Computed values

| formula | space group | observed | theory | formation energy [eV/atom] |
|---|---|---|---|---|
| cubic CoCr2O4 | F-43m, no. 216 | CoCr2O4 (Fd-3m): formation enthalpy = -1430 kJ/mol (298 K, thermochemical tables) | DFT (PBE) | -1.66 |